First-principles data

1. ordered Mg₀.₂₅Zn₀.₇₅O (space group I4̄2m): rigid-ion Morse (force field) V/N 11.8 Å3/atom
2. thortveitite-type indium germanate: MACE-MPA-0+D3(BJ) (machine-learned potential) V/N 13.2 Å3/atom; vs experimental value: volume = 12.54 Å³/atom (diffraction)
3. rubidium fluoride (RbF) (space group P6₃/mmc): DFT-LDA V/N 24.1 Å3/atom; vs experimental value: RbF (Fm-3m): volume = 22.43 Å³/atom (diffraction)
4. KMgAs (space group P4/nmm): DFT (PBE) V/N 27.5 Å3/atom
5. FeNi3B3 (space group Cc), +1.6% biaxial strain in the (001) plane: DFT (PBE) V/N 8.7 Å3/atom
6. RuNiCo (space group Imm2): PET-OMat-S (machine-learned potential) V/N 11.6 Å3/atom
7. Hf₂TiSe₆ (space group P3̄m1), under biaxial strain of +2.4% in the (112̄0) plane: PBE+D3(BJ) V/N 23.9 Å3/atom
8. Cu2CoPtAl4 (space group Cmmm), +1% biaxial strain in the (100) plane: MACE-MPA-0 (machine-learned potential) (remark: doubtful: it relaxed to a cell whose proportions differ from the given one's by over 8%) V/N 13.1 Å3/atom
9. tantalum metal (Ta) (space group Fm3̄m): EAM (force field) V/N 18.3 Å3/atom; vs experimental value: Ta (P-421m): volume = 18.34 Å³/atom (diffraction)
10. ordered Zr₀.₂₅Ti₀.₇₅N (space group R3̄m): DFT (PBEsol) V/N 9.9 Å3/atom
11. lithium hexafluoromanganate(IV) (Li₂MnF₆) (space group P4₂/mnm), under biaxial strain of -1.6% in the (001) plane: DFT (PBEsol) V/N 10.0 Å3/atom; vs experimental value: unstrained Li2MnF6 (P-3m1): volume = 10.44 Å³/atom (diffraction)
12. thiospinel CuTi2S4 (space group Fd-3m): GFN1-xTB (tight binding) V/N 17.9 Å3/atom; vs experimental value: volume = 17.89 Å³/atom (293 K, diffraction)
13. IrCo₂RuSi₄ (space group Pm): DFT (PBEsol) V/N 12.5 Å3/atom
14. GePbCSn (space group Pmm2): optB88-vdW V/N 25.1 Å3/atom
15. Ge₂Bi₂Te₅ (space group Cm), under biaxial strain of -0.8% in the (001) plane: DFT-LDA V/N 30.7 Å3/atom
16. TaNiGeSi (space group Pm): PET-OMat-S (machine-learned potential) V/N 14.8 Å3/atom